Simulation summary

When RePtSe$_{2}$Te$_{2}$ in P-3m1 is calculated with rVV10, the lowest optical phonon at the zone centre (negative if imaginary) is 29.46 cm⁻¹.
When Co5PdAl6 in Cmmm (+1.5% uniaxial strain along [010], other dimensions held) is calculated with DFT-r2SCAN, the density of states within about 0.4 eV of the Fermi level is 0.389 states/eV per atom, the spin polarisation near the Fermi level is 34.84 % and the largest spin moment on one atom is 0.734 μB.
When SrTiN$_{2}$O$_{8}$ in C2/c is calculated with DFT-r2SCAN, the density is 3.503 g/cm³, the mean distance to the nearest neighbour is 1.505 Å, the lattice constant a is 16.27 Å, the lattice constant b is 4.826 Å, the lattice constant c is 7.771 Å and the β of the conventional cell is 115.1 °.
When SnSi$_{3}$O$_{8}$ in C2 is calculated with DFT-r2SCAN, the volume is 15 Å³ per atom.
When Cr$_{2}$Mn$_{4}$Al$_{3}$ in P-3m1 is calculated with SCAN, the density of states within about 0.2 eV of the Fermi level is 0.433 states/eV per atom.
When NiAg$_{2}$Cu$_{2}$Al$_{5}$ in Cm is calculated with HSE03, the volume is 15 Å³ per atom.
When Bi$_{4}$Ge$_{3}$O$_{12}$ in I4/mmm (ε_[110] = +4.5%, uniaxial) is calculated with HSE06+D3(BJ), the onset of strong absorption (10 per μm) is 4.810 eV, the reflectance at 589 nm is 16.76 %, the refractive index at 589 nm is 2.386, the extinction coefficient at 589 nm is 0.000, the refractive index at 193 nm is 2.931 and the extinction coefficient at 193 nm is 1.579. As measured, unstrained Bi4Ge3O12 (I-43d) has a refractive index of 2.109 (at 589 nm, sodium D line).
When Ag2ZnGeS2Se2 in Fmm2 (on the lattice of Ag2CdGeS2Se2) is calculated with evGW0@r²SCAN, the calculated band gap is 0.9 eV.
When CdI2-type TiTe$_{2}$ (uniaxial ε_[11-20] = +1%, ε$_{⊥}$ = 0) is calculated with r²SCAN+rVV10, the density of states within about 0.2 eV of the Fermi level is 0.418 states/eV per atom and the mean Fermi velocity is 3.970 10⁵ m/s.
When Hf$_{2}$Ti$_{2}$C$_{3}$ in C2/m is calculated with MACE-MPA-0 (machine-learned potential), the volume is 13 Å³ per atom.
We ran r²SCAN+SOC on WCo3 in P-6m2 and found that its calculated band gap is 0.0 eV.
We ran r²SCAN+D3(BJ) on Bi2SbGaS6 in R3m (at 1.5 GPa) and found that its lattice constant a is 3.833 Å, its lattice constant c is 53.77 Å, its density is 5.838 g/cm³, its mean distance to the nearest neighbour is 2.648 Å, its shortest distance from Ga to its first shell of neighbours is 2.431 Å and its longest distance from Ga to its first shell of neighbours is 2.717 Å.
When Fe$_{2}$In$_{3}$ in P-3m1 (-1% biaxial strain parallel to (0001)) is calculated with WC, the volume is 18 Å³ per atom.
We ran DFT-PBEsol on Sn5OTe4 in R-3m and found that its volume is 27 Å³ per atom.
When Ge$_{5}$C$_{7}$ in Cm (under biaxial strain of -3.6% in the (001) plane, other dimensions fixed) is calculated with rSCAN, the density of states within about 0.4 eV of the Fermi level is 0.173 states/eV per atom.
When Ru6HfGe4 in P-6m2 is calculated with DFT-PBEsol (remark: without LO-TO splitting), the highest zone-center phonon is 320 cm⁻¹.
When MgBe3Te4 in P-43m is calculated with DFT-PBEsol, the bulk modulus is 53 GPa.
When MnCo$_{4}$Al$_{5}$ in P4/mmm (ε_[100] = +1.5%, uniaxial) is calculated with DFT-PBEsol, the magnetic moment is 0.2 μB per atom.
When Li$_{5}$HF$_{4}$ in R-3m (under biaxial strain of +4.5% in the (0001) plane, other dimensions fixed) is calculated with DFT (LDA) (remark: doubtful), the electron effective mass is 0.75 electron masses.
We ran DFT-HSE06 on LaO₆RuSr₂ in P-1 and found that its magnetic moment is 0.3 μB per atom.
We ran SevenNet-0 (machine-learned potential) on DyInSe2 in R-3m and found that its shear modulus (Hill average) is 19.13 GPa, its Young's modulus (Hill average) is 49.32 GPa, its elastic constant C11 is 64.10 GPa, its elastic constant C12 is 21.33 GPa, its elastic constant C13 is 27.54 GPa and its elastic constant C33 is 71.09 GPa.
When V$_{5}$AlC$_{2}$ in Immm is calculated with r²SCAN+rVV10, the density of states within about 0.2 eV of the Fermi level is 0.483 states/eV per atom.
We ran PET-OMat-S (machine-learned potential) on NbCo$_{4}$Ag$_{5}$ in P4/mmm (remark: without LO-TO splitting) and found that its highest zone-center phonon is 211 cm⁻¹.
When Cu3Co4Ni5 in Pmm2 (at 5 GPa) is calculated with DFT-r2SCAN, the density of states within about 0.4 eV of the Fermi level is 0.916 states/eV per atom, the spin polarisation near the Fermi level is -68.43 % and the largest spin moment on one atom is 1.990 μB.
When Ti4Al2CN in P-31m is calculated with PET-OMat-S (machine-learned potential), the formation energy is -1.0 eV per atom.
When La$_{2}$MnO$_{4}$ in Fmmm is calculated with DFT-PBEsol (remark: doubtful: it relaxed to a cell whose proportions differ from the given one's by over 8%), the volume is 13 Å³ per atom.
When MgCdZn$_{4}$O$_{6}$ in P3 (+3% biaxial strain parallel to (0001)) is calculated with MACE-MPA-0 (machine-learned potential), the energy relative to the unstrained cell is 11.90 meV/atom and the mean in-plane stress, positive in tension is 4.728 GPa.
When BeZn3S4 in P-43m is calculated with DFT (LDA), the volume is 17 Å³ per atom.
When C$_{10}$H$_{18}$Br$_{2}$N$_{4}$S$_{2}$Sn in P-1 is calculated with r²SCAN+D3(BJ) (remark: doubtful: the cells may differ in a second way, such as a distortion that only some of them made, so their differences needn't come from the stated change), the lowest optical phonon at the zone centre (negative if imaginary) is -77.34 cm⁻¹.
When Ni4Rh5Zn in P4/mmm is calculated with DFT-r2SCAN (remark: doubtful: two programs disagree under PBEsol), the refractive index at 589 nm is 2.189, the extinction coefficient at 589 nm is 4.734 and the extinction coefficient at 193 nm is 1.834.
We ran vdW-DF-C09 on Nb5Te2 in I4/mmm and found that its density of states within about 0.2 eV of the Fermi level is 0.905 states/eV per atom.
We ran DFT-PBEsol on KBrF$_{6}$ in R-3m and found that its volume is 15 Å³ per atom.